DFT (PBEsol) run on CoPtGeSi (space group P4mm, no. 99) finished: ρ = 10.93 g/cm3, mean nearest-neighbor separation = 2.371 Å, a-axis lattice constant = 3.289 Å, unit-cell parameter c = 4.981 Å, avg. NN distance at the Pt site (12 neighbors) = 2.760 Å
DFT (PBE) run on ScNiB4 (space group Pbam) finished: a-axis lattice constant = 5.782 Å, b = 11.22 Å, unit-cell parameter c = 3.251 Å; vs experimental value: a = 5.785, b = 11.208, c = 3.274 Å (diffraction, on the paper's own axes)
DFT (PBEsol) run on ZrN (space group P6₃/mmc, no. 194), under uniaxial strain of -1% in the [11̄00] direction finished: N(E) within ~0.2 eV of EF = 0.278 states/eV per atom
DFT (PBEsol) run on K₂PdCl₄ (space group P4/mmm, no. 123) (remark: without LO-TO splitting) finished: maximum zone-center phonon frequency (no LO-TO splitting) = 336 1/cm; vs experimental value: highest zone-centre phonon = 336 cm⁻¹ (vibrational spectroscopy)
MACE-MPA-0 (machine-learned potential) run on Zr₄CN₃ (space group Pmmm, no. 47) finished: G_VRH = 156.9 GPa, Hill Young's modulus EH = 389.5 GPa
DFT (PBE) run on Ag₃Cu₃Sn₂ (space group R3̄m, no. 166) finished: a-axis lattice constant = 4.595 Å, unit-cell parameter c = 22.57 Å, ρ = 9.074 g/cm3, mean nearest-neighbor separation = 2.706 Å
DFT (r2SCAN) run on Nb₇WCN₅ (space group Amm2, no. 38) finished: theoretical band gap = 0.0 eV
PET-OMat-S (machine-learned potential) run on Ag2ZnC4N4S4 (space group C2/c), +0.75% uniaxial strain along [100] finished: cell volume per atom = 22 A^3/atom; vs experimental value: unstrained Ag2ZnC4N4S4 (C2/c): volume = 19.50 Å³/atom (178 K, diffraction)
DFT (r2SCAN) run on ordered Ge₀.₃₇₅Si₀.₆₂₅ (space group Cmm2, no. 35), under uniaxial strain of +0.8% in the [010] direction (remark: without LO-TO splitting) finished: maximum zone-center phonon frequency (no LO-TO splitting) = 491 1/cm
DFT (r2SCAN) run on Cu3Au-type HfRh₃, (001) biaxial strain, ε = -3.6% finished: ρ = 13.97 g/cm3, mean nearest-neighbor separation = 2.669 Å, distance from hafnium to the closest atom in its first coordination shell = 2.669 Å, distance from Hf to its farthest first-shell neighbor = 2.774 Å, out-of-plane strain ε⊥ for the (001) orientation = 3.828 %
DFT (PBE) run on K2ZrWO6 (space group P4/mmm), at 6 GPa finished: theoretical band gap = 0.0 eV
SevenNet-0 (machine-learned potential) run on CuZn₂O₃ (space group P6₃mc, no. 186) finished: min. optical phonon freq. at Γ (imag. as negative) = 39.57 1/cm
PBE0@PBE run on Na₂CdSe₂ (space group Ibam, no. 72) finished: theoretical minimum direct band gap = 2.796 eV
DFT (PBEsol) run on epsilon-FeSi (space group P213), -1.5% uniaxial strain along [111] (remark: without LO-TO splitting) finished: maximum zone-center phonon frequency (no LO-TO splitting) = 495 1/cm; vs experimental value: unstrained FeSi (cubic, P213): highest zone-centre phonon = 466 cm⁻¹ (single crystal, 20 K, infrared reflectivity with Kramers-Kronig analysis)
SevenNet-l3i5 (machine-learned potential) run on NbSeF₂ (space group P4/mmm, no. 123) finished: B0 = 98 GPa
DFT (PBEsol) run on In₃PAsSb (space group P3m1, no. 156), under +3% shear between [11̄00] and [0001] finished: total energy per atom referenced to zero strain = 1.761 meV/atom, shear stress component = 0.646 GPa